DFT results

With PET-OMat-S (machine-learned potential), we obtain for CoPt₃Si₈ in R3̄m an elastic tensor component C44 of 12.65 GPa, a νH of 0.424, a vL (polycrystal) of 4.761 km/s, an aggregate shear-wave velocity VS of 1.733 km/s and an elastic-constant Debye temperature TD of 235.3 K.

Calculations on Mg₂GeSnO₆ in R3 with SevenNet-0+D3(BJ) (machine-learned potential) yield an elastic tensor component C44 of 66.33 GPa, a νH of 0.292, a vL (polycrystal) of 7.030 km/s, an aggregate shear-wave velocity VS of 3.808 km/s and an elastic-constant Debye temperature TD of 575.0 K.

With PET-OMat-S (machine-learned potential), we obtain for ordered Hf₀.₅Zr₀.₅Ni₃ in P6̄m2 an elastic tensor component C44 of 65.40 GPa, a νH of 0.318, a vL (polycrystal) of 5.266 km/s, an aggregate shear-wave velocity VS of 2.723 km/s and an elastic-constant Debye temperature TD of 386.4 K.

With PET-OMat-S (machine-learned potential), we obtain for FeMo2 in P-3m1 (P-3m1 order with 67% unlike pairs) an elastic tensor component C44 of 51.65 GPa, a νH of 0.361, a vL (polycrystal) of 5.543 km/s, an aggregate shear-wave velocity VS of 2.582 km/s and an elastic-constant Debye temperature TD of 355.7 K.

With PET-MAD-S 1.6+D3(BJ) (machine-learned potential), we obtain for WMoTe4 in P-6m2 an elastic tensor component C44 of 7.45 GPa and a νH of 0.252.

With PET-OMat-S (machine-learned potential), we obtain for TaV2N3 in P-6m2 an elastic tensor component C44 of 201.2 GPa.

With MACE-MPA-0 (machine-learned potential), we obtain for Th₂AlAu₃ in P6̄m2 an elastic tensor component C44 of 33.97 GPa, a νH of 0.347, a vL (polycrystal) of 3.357 km/s, an aggregate shear-wave velocity VS of 1.624 km/s and an elastic-constant Debye temperature TD of 190.9 K.

Calculations on HfSiC₂ in P6₃mc with PET-OMAD-S (machine-learned potential) yield an elastic tensor component C44 of 28.69 GPa, a νH of 0.347, a vL (polycrystal) of 5.721 km/s, an aggregate shear-wave velocity VS of 2.769 km/s and an elastic-constant Debye temperature TD of 393.4 K.

With MACE-MPA-0 (machine-learned potential), we obtain for HfNbC₂ in P6̄m2 an elastic tensor component C44 of 107.6 GPa.

Calculations on MgCu₂ZrO₄ in P6̄m2 with rigid-ion Morse (force field) yield an elastic tensor component C44 of 57.80 GPa.

With PET-MAD-S 1.6 (machine-learned potential), we obtain for Ba₂Na₂CS in P6̄m2 an elastic tensor component C44 of 21.28 GPa, a νH of 0.323, a vL (polycrystal) of 3.631 km/s, an aggregate shear-wave velocity VS of 1.856 km/s and an elastic-constant Debye temperature TD of 211.2 K.

Experiment gives Pd (Fm-3m) a C44 of 71 GPa (single crystal), a Poisson's ratio of 0.39 (polycrystal, 295 K), a longitudinal speed of sound of 4372 m/s, or 4.372 km/s (polycrystal, 293 K), a transverse speed of sound of 1900 m/s, or 1.9 km/s (fcc) and a Debye temperature of 275 K (fcc, 298 K, calorimetric). With DFT (PBE), we obtain for fcc palladium an elastic tensor component C44 of 64.68 GPa, a νH of 0.391, a vL (polycrystal) of 4.392 km/s, an aggregate shear-wave velocity VS of 1.861 km/s and an elastic-constant Debye temperature TD of 252.7 K.

With PW91, we obtain for YCd₃ in Fm3̄m an elastic tensor component C44 of 34.67 GPa, a νH of 0.337, a vL (polycrystal) of 3.400 km/s, an aggregate shear-wave velocity VS of 1.685 km/s and an elastic-constant Debye temperature TD of 197.4 K.

Calculations on tungsten phosphide in P6₃mc with PET-MAD-S 1.6 (machine-learned potential) yield an elastic tensor component C44 of 2.20 GPa and a νH of 0.437.

Calculations on ordered Sc₀.₅In₀.₅N in R3̄m with MACE-MPA-0 (machine-learned potential) yield an elastic tensor component C44 of 83.41 GPa.

Calculations on MoSiC₂ in P3m1 with PET-OMat-S (machine-learned potential) yield an elastic tensor component C44 of 45.64 GPa, a νH of 0.365, a vL (polycrystal) of 7.364 km/s, an aggregate shear-wave velocity VS of 3.396 km/s and an elastic-constant Debye temperature TD of 502.9 K.

Calculations on Pb₂SbBr in P4/mmm with PET-MAD-S 1.6 (machine-learned potential) yield an elastic tensor component C44 of 0.68 GPa.

In experiments on Au (Fm-3m), the C44 is 41.5 GPa (fcc, single crystal, 298 K, adiabatic). Calculations on face-centered cubic gold with DFT (r2SCAN) yield an elastic tensor component C44 of 29.86 GPa.

With PET-OMat-S (machine-learned potential), we obtain for BiAuNiSn in P3m1 an elastic tensor component C44 of 30.36 GPa, a νH of 0.354, a vL (polycrystal) of 3.289 km/s, an aggregate shear-wave velocity VS of 1.564 km/s and an elastic-constant Debye temperature TD of 188.0 K.

Calculations on GdAu₂ in P6/mmm (at 3 GPa) with MACE-MPA-0 (machine-learned potential) yield an elastic tensor component C44 of 29.48 GPa, a νH of 0.380, a vL (polycrystal) of 3.019 km/s, an aggregate shear-wave velocity VS of 1.329 km/s and an elastic-constant Debye temperature TD of 159.8 K.

Calculations on InGa₂As₃ in P6₃mc with PET-OMat-S (machine-learned potential) yield an elastic tensor component C44 of 27.04 GPa, a νH of 0.256, a theoretical Vickers hardness (Hv, empirical model) of 4.762 GPa, a vL (polycrystal) of 4.323 km/s, an aggregate shear-wave velocity VS of 2.476 km/s and an elastic-constant Debye temperature TD of 277.2 K.

Calculations on NaAuCl₂ in P4/mmm with WC yield an elastic tensor component C44 of 3.72 GPa and a νH of 0.435.

Calculations on HfWN₂ in P6̄m2 with PET-OMat-S (machine-learned potential) yield an elastic tensor component C44 of 171.6 GPa, a νH of 0.243, a vL (polycrystal) of 6.172 km/s, an aggregate shear-wave velocity VS of 3.596 km/s and an elastic-constant Debye temperature TD of 533.7 K.

Calculations on Ir4GeSi3 in R3 with PET-OMat-S (machine-learned potential) yield an elastic tensor component C44 of 70.18 GPa.

Calculations on SnLa₂TiO₆ in R3̄ with MACE-MPA-0 (machine-learned potential) yield an elastic tensor component C44 of 16.17 GPa, a νH of 0.387, a vL (polycrystal) of 4.615 km/s, an aggregate shear-wave velocity VS of 1.983 km/s and an elastic-constant Debye temperature TD of 271.9 K.

With PET-OMat-S (machine-learned potential), we obtain for Al₂CS in P3m1 an elastic tensor component C44 of 38.60 GPa, a νH of 0.233, a vL (polycrystal) of 8.039 km/s, an aggregate shear-wave velocity VS of 4.746 km/s and an elastic-constant Debye temperature TD of 625.2 K.

Calculations on AgHgClBr in P3m1 with PET-OMat-S (machine-learned potential) yield an elastic tensor component C44 of 1.25 GPa, a νH of 0.465, a vL (polycrystal) of 1.990 km/s, an aggregate shear-wave velocity VS of 0.512 km/s and an elastic-constant Debye temperature TD of 54.29 K.

With SevenNet-l3i5 (machine-learned potential), we obtain for Ti₂NbCAs₂ in P3m1 an elastic tensor component C44 of 79.79 GPa, a νH of 0.329, a vL (polycrystal) of 5.830 km/s, an aggregate shear-wave velocity VS of 2.944 km/s and an elastic-constant Debye temperature TD of 397.9 K.

Calculations on L12 ScPd₃ in Pm3̄m with DFT (PBEsol) yield an elastic tensor component C44 of 96.68 GPa, a νH of 0.315, a vL (polycrystal) of 5.174 km/s, an aggregate shear-wave velocity VS of 2.690 km/s and an elastic-constant Debye temperature TD of 360.8 K.

Experimentally, MoB2 (phase not stated) has a Debye temperature of 534 K (calorimetric, low-temperature heat capacity). Calculations on α-molybdenum diboride in P6/mmm with PET-MAD-S 1.6 (machine-learned potential) yield an elastic tensor component C44 of 144.3 GPa, a νH of 0.233, a vL (polycrystal) of 7.414 km/s, an aggregate shear-wave velocity VS of 4.377 km/s and an elastic-constant Debye temperature TD of 700.4 K.

Calculations on Mn₂FeTe₃ in R32 with PET-OMat-S (machine-learned potential) yield an elastic tensor component C44 of 30.86 GPa, a νH of 0.194, a vL (polycrystal) of 3.054 km/s, an aggregate shear-wave velocity VS of 1.882 km/s and an elastic-constant Debye temperature TD of 222.0 K.

Calculations on Pb₆MgSe₇ in R3̄m with MACE-MPA-0 (machine-learned potential) yield an elastic tensor component C44 of 32.02 GPa.